{"compound": "F6LiRbZn", "space_group": "P312", "method": "r2SCAN", "lattice parameter a [angstrom]": 5.127, "c lattice constant [angstrom]": 6.094, "volumetric mass density [g/cm³]": 3.253, "mean NN distance [angstrom]": 1.995, "shortest Zn–X distance (X in the first shell) [angstrom]": 1.885, "d_max from Zn to its first coordination shell [angstrom]": 1.885}
{"compound": "alpha-ZnP2", "space_group": "P43212", "system": "-2.25% uniaxial strain along [001], other dimensions held", "method": "HISS", "theoretical band gap Eg [eV]": 2.39, "lab value": "unstrained ZnP2 (P43212): band gap 2.1 eV (single crystal, indirect gap)"}
{"compound": "Ag5Ba2BiS6", "space_group": "C2/m", "method": "r2SCAN", "lattice parameter a [angstrom]": 13.86, "cell length b [angstrom]": 4.234, "c lattice constant [angstrom]": 11.36, "volumetric mass density [g/cm³]": 6.082, "mean NN distance [angstrom]": 2.660, "β (conventional cell) [degrees]": 95.25}
{"compound": "AgAu2ClSe3Te", "space_group": "Cm", "method": "AK13", "theoretical band gap Eg [eV]": 1.11}